Calculated properties

| Compound | Space group | System | Functional | Result | observed |
|---|---|---|---|---|---|
| MnSb2O4 | P42/mbc | - | r²SCAN+U | calculated least direct gap 1.90 eV | band gap 2.65 eV (optical band gap) |
| As1 S3 | P321 | - | HSE | calculated least direct gap 3.29 eV | - |
| ordered Ga0.5Al1.5O3 | R3 | - | HSE | calculated least direct gap 6.91 eV; calculated band gap with spin-orbit coupling 6.83 eV | Ga0.5Al1.5O3 (alloy, R-3c): band gap 7.88 eV (film, XPS energy-loss onset) |
| Ag2 Al3 Au4 Ga3 O12 | C2/m | no spin | HSE | calculated least direct gap 1.90 eV; density 8.89 g/cm³ | - |